Computed values

hexagonal LuPdIn (P-62m, no. 189)
functional: DFT-PBEsol
DOS within ~0.4 eV of EF: 0.562 states/eV per atom

tetragonal Co2ZrSi2 (I4/mmm, no. 139), point defect Al_Si, on 1 of 10 sublattice sites
functional: DFT-PBE
DOS within ~0.4 eV of EF: 0.562 states/eV per atom

monoclinic Pt2S2SeTe (Pm, no. 6), point defect As_Te, As doping level: 12.5%
functional: PBE+D3(BJ)
DOS within ~0.4 eV of EF: 0.232 states/eV per atom

Ta3WN4 (P-6m2), Mo substituting for Ta (site 2 of 2), 1 in 12
functional: DFT-PBEsol
remark: doubtful: the cell isn't fully relaxed
DOS within ~0.4 eV of EF: 0.325 states/eV per atom

tetragonal Ca2Al3As3 (P4mm, no. 99), point defect Va_Ca^0 (next to 8 Al and 4 As), simulation box of 32 atoms
functional: DFT-PBEsol
DOS within ~0.4 eV of EF: 0.301 states/eV per atom

rhombohedral HfTiC2 (R-3m, no. 166), point defect Nb_Hf, Nb doping level: 25%
functional: rSCAN
DOS within ~0.4 eV of EF: 0.169 states/eV per atom

trigonal Pb3C2Ge (P3m1, no. 156), point defect B_C (site 2 of 2), B doping level: 25%
functional: DFT-PBE
DOS within ~0.4 eV of EF: 0.274 states/eV per atom

Sr8GaHg7 (Cmmm), middle pair
functional: DFT-r2SCAN
DOS within ~0.4 eV of EF: 0.633 states/eV per atom
energy of the pair relative to the two isolated defects: -0.015 eV

WTiC2 (R-3m), neutral Ti vacancy, 28-atom cell
functional: DFT-PBE
DOS within ~0.4 eV of EF: 0.299 states/eV per atom

cubic vanadium (V) (Im-3m, no. 229)
functional: DFT-r2SCAN
DOS within ~0.4 eV of EF: 1.560 states/eV per atom
ħω_p (directional average): 8.184 eV
directionally averaged resistivity–mean free path product: 3.543 10⁻¹⁶ Ω m²
experiment: plasma energy 5.16 eV (Drude fit by eye to infrared optical constants)

hexagonal LiHg3 (P6_3/mmc, no. 194)
functional: r2SCAN+D3(BJ)
remark: doubtful
DOS within ~0.4 eV of EF: 0.252 states/eV per atom

tetragonal Mg6HgSn (P4/mmm, no. 123), point defect Zn_Sn, on 1 of 4 sublattice sites
functional: DFT-PBE
DOS within ~0.4 eV of EF: 0.397 states/eV per atom

orthorhombic ThAu (Cmcm, no. 63), point defect Au_Th^0, simulation box of 24 atoms
functional: r2SCAN+SOC
DOS within ~0.4 eV of EF: 0.868 states/eV per atom

orthorhombic MoRuAl4 (Cmmm, no. 65), point defect In_Al (next to 9 Al, 2 Mo and 3 Ru), on 1 of 24 sublattice sites
functional: RPBE
DOS within ~0.4 eV of EF: 0.823 states/eV per atom

rock-salt TiN (Fm-3m), W substituting for Ti, 1 in 16
functional: DFT (LDA)
DOS within ~0.4 eV of EF: 0.391 states/eV per atom

monoclinic TaSi3C2Ge2 (Cm, no. 8), point defect Al_Si (site 1 of 3), on 1 of 9 sublattice sites
functional: DFT-PBEsol
DOS within ~0.4 eV of EF: 0.215 states/eV per atom

tetragonal Ta2Ga3 (P4/m, no. 83)
functional: DFT (LDA)
DOS within ~0.4 eV of EF: 0.468 states/eV per atom

orthorhombic TaWMo2P4 (Amm2, no. 38), point defect Va_P^0 (next to 3 Mo, 2 Ta and 1 W), simulation box of 24 atoms
functional: DFT-PBEsol
DOS within ~0.4 eV of EF: 0.533 states/eV per atom

L10 NiPt (P4/mmm), neutral H interstitial, 32-atom cell
functional: DFT-r2SCAN
DOS within ~0.4 eV of EF: 1.005 states/eV per atom
spin polarization near the Fermi level: -61.97 %
total magnetic moment per cell: 20.42 Bohr magnetons
maximum site-projected spin moment: 0.992 Bohr magnetons

LuCo3B2 (P6/mmm)
functional: DFT-PBEsol
DOS within ~0.4 eV of EF: 0.571 states/eV per atom

orthorhombic NbW3S8 (Pmm2, no. 25), point defect P_S (site 3 of 4), on 1 of 16 sublattice sites
functional: SCAN
remark: doubtful
DOS within ~0.4 eV of EF: 0.318 states/eV per atom

monoclinic Mg2AlIn (P2/m, no. 10), point defect Al_i^0, simulation box of 32 atoms
functional: DFT (LDA)
DOS within ~0.4 eV of EF: 0.390 states/eV per atom

AlGaB3N2P3 (Cm)
functional: DFT (LDA)
DOS within ~0.4 eV of EF: 0.125 states/eV per atom

tetragonal CsScBrCl2 (P4/mmm, no. 123)
functional: DFT-PBEsol
DOS within ~0.4 eV of EF: 0.511 states/eV per atom
isotropic shear modulus μ (Hill approximation): 19.91 GPa
VRH Young's modulus: 50.61 GPa
highest zone-center phonon frequency of the computed cell: 296.5 cm-1